Calculated properties

hexagonal ordered W0.5Mo0.5PBr [P-6m2] by rev-vdW-DF2 → volume 19.1 Å³/atom
KLaO2 [R-3m], +3.6% biaxial strain in the (10-10) plane by PET-OMat-S+D3(BJ) (machine-learned potential) → volume 19.4 Å³/atom; vs experiment: unstrained KLaO2 (R-3m): volume 18.49 Å³/atom (diffraction)
trigonal Al3PAsSb [P3m1] by PET-OMat-S (machine-learned potential) → volume 24.7 Å³/atom
K2SbNbO6 [P4/mmm] by DFT (PBE) → volume 13.0 Å³/atom
trigonal ScCuCs2Cl6 [P-3m1] by DFT (PBEsol) → volume 26.8 Å³/atom
stannite-type copper manganese tin sulfide, +0.75% equibiaxial strain in (001) by DFT (PBEsol) → volume 19.8 Å³/atom
rhombohedral ordered Cd0.5Zn0.5O [R3m] by PET-OMat-S (machine-learned potential) → volume 14.6 Å³/atom
tetragonal Ti2ZrSr3O9 [P4/mmm] by SevenNet-0 (machine-learned potential) → volume 13.2 Å³/atom